[r²SCAN] monoclinic Y2O3 (space group C2/m): lattice constant a = 13.95 Å, lattice constant b = 3.490 Å, lattice constant c = 8.614 Å, density = 5.450 g/cm³, mean distance to the nearest neighbour = 2.234 Å, β of the conventional cell = 100.2 ° [measured: a = 13.892, b = 3.494, c = 8.614 Å (synchrotron powder XRD, on the paper's own axes), density 5.41 g/cm³ (monoclinic, theoretical (X-ray) density)]
[HSE06] ordered In0.5Ga0.5B2As3 (space group Cm): theoretical band gap = 0.92 eV